Computed values

Crystal & Space group & Case & measured & Theory & Remark & Result \\
\hline
rock-salt PbSe & - & - & volume 28.45 Å³/atom (120 K, diffraction) & PET-OMAD-S (machine-learned potential) & - & mean atomic volume 28.4 Å³ per atom \\
trigonal ZrWSi & P3m1, no. 156 & - & - & PET-OMat-S (machine-learned potential) & - & Voigt–Reuss–Hill shear modulus 44.58 GPa; VRH Young's modulus 121.1 GPa; elastic constant C11 195.7 GPa; elastic constant C12 88.51 GPa; elastic constant C13 125.1 GPa; elastic constant C33 240.3 GPa \\
zinc-blende AlP & F-43m & - & Debye temperature 687 K (300 K) & GGA-PBEsol & - & Voigt-Reuss-Hill Poisson ratio ν_VRH 0.276; longitudinal sound velocity v_l (polycrystalline) 7.930 km/s; shear sound speed (polycrystalline) 4.410 km/s; Debye temperature derived from elastic moduli 534.5 K \\
breithauptite (NiSb) & - & +3% uniaxial strain along [0001] & - & WC & - & theoretical E_gap 0.00 eV \\
tetragonal NbRuRhAl & P4mm, no. 99 & - & - & PET-OMat-S (machine-learned potential) & - & elastic constant C44 89.90 GPa; Voigt-Reuss-Hill Poisson ratio ν_VRH 0.343; longitudinal sound velocity v_l (polycrystalline) 5.781 km/s; shear sound speed (polycrystalline) 2.829 km/s; Debye temperature derived from elastic moduli 384.6 K \\
tetragonal GeO2 & - & +1% biaxial strain in the (001) plane & unstrained GeO2 (rutile, P42/mnm): band gap 4.68 eV & HSE06@PBE & - & theoretical min. direct gap 3.306 eV \\
white tin (Sn) & - & - & highest zone-centre phonon 126.6 cm⁻¹ (β-Sn, Γ5 mode, zero-pressure value of fit to pressure data, Raman spectroscopy) & GGA-PBEsol & without LO-TO splitting & highest phonon wavenumber at q = 0 (without LO–TO splitting) 132 1/cm \\
AlAs & - & -2.4% biaxial strain in the (110) plane, other dimensions held & unstrained AlAs (cubic, F-43m): band gap 2.16 eV (indirect) & WC & - & theoretical E_gap 1.05 eV \\